Calculated properties

Ag3TeSe3Br (R3m) by PET-OMAD-S (machine-learned potential) => volume 27.4 Å³ per atom
Cd3S2Te (Imm2) by MACE-MPA-0 (machine-learned potential) => volume 29.3 Å³ per atom
RhNiSi4 (R-3m) by PET-OMat-S (machine-learned potential) => volume 14.3 Å³ per atom
GaAl4PAs4 (Imm2) by SevenNet-0 (machine-learned potential) => volume 23.0 Å³ per atom
Sr2MnReSi2 (P-4m2) by N12 => volume 22.9 Å³ per atom
SmCsSe2 (R-3m) by r2SCAN => volume 34.7 Å³ per atom
ordered SrCaSi0.5Ge0.5 (Imma) by PBEsol => volume 30.4 Å³ per atom
CuPtNi2Al4 (C2/m) by PET-OMat-S (machine-learned potential) => volume 13.0 Å³ per atom
SrCu2Sn (R-3m) by PBEsol => volume 22.2 Å³ per atom
Ga2SeTe2 (Cc) by HSE06 => volume 30.5 Å³ per atom
AuHg2InS4 (Pmn21) by r2SCAN => volume 25.4 Å³ per atom
Cs4IrS4 (C2/m) by SevenNet-0 (machine-learned potential) (remark: not the ground state; doubtful: it relaxed to a cell whose proportions differ from the given one's by over 8%) => volume 38.1 Å³ per atom
Mg2GeO4 (magnesium orthogermanate) (Pbam) by rigid-ion Morse (force field) => volume 9.9 Å³ per atom; vs expt.: Mg2GeO4 (Fd-3m): volume 10.01 Å³/atom (diffraction)
ordered In2S1.5Se1.5 (Pm) by rVV10 => volume 26.6 Å³ per atom
AgInS2O8 (C2/m) by PBEsol => volume 13.7 Å³ per atom
ordered Ti5Zn4Al0.5Ga0.5 (I4/mmm) by r2SCAN => volume 15.3 Å³ per atom